## MnAl (Imma), no spin
DFT (r2SCAN) results
density of states within about 0.4 eV of the Fermi level: 1.194 states/eV per atom

## C26H10N4 (P-1), at 4 GPa
r2SCAN+rVV10 results
computed smallest direct gap: 0.470 eV

## NbCr₂TiO₈ (C222), under 4.5 GPa
MACE-MPA-0 (machine-learned potential) results
volume: 11.7 Å³ per atom

## TiSe₂ (Pa3̄)
GFN1-xTB (tight binding) results
volume: 19.1 Å³ per atom
observed: TiSe2 (P-3m1): volume = 21.80 Å³/atom (diffraction)

## BiTlKH (P3m1)
r2SCAN+D3(BJ) results
remark: doubtful: the gap is so narrow that the bands may be crossed or inverted
computed smallest direct gap: 0.069 eV

## SnNb2O6 (C2/c), +3% biaxial strain in the (001) plane
DFT (r2SCAN) results
volume: 13.5 Å³ per atom
observed: unstrained SnNb2O6 (C2/c): volume = 12.87 Å³/atom (diffraction)

## Sn₃As₂Se₃Te₃ (C2/m)
DFT (r2SCAN) results
volume: 27.9 Å³ per atom

## FeMnCsO₆ (P3̄1m), keeping the CsMnOsO₆ lattice
PBEsol+DMFT results
computed band gap: 0.00 eV

## ordered AgAlS₀.₅Te₁.₅ (P1), ordering with P1 symmetry, 50% of pairs unlike
PET-OMat-S (machine-learned potential) results
volume: 28.7 Å³ per atom

## C₂H₁₂Ga₂N₂ (P2₁/c), under 0.5 GPa
HSE06+D3 results
computed band gap: 6.04 eV

## scheelite NbLuO₄
DFT (PBEsol) results
volume: 11.7 Å³ per atom

## Fe₄ZrHf₂Ge₄ (Immm)
MACE-MPA-0 (machine-learned potential) results
energy of formation: -0.49 eV per atom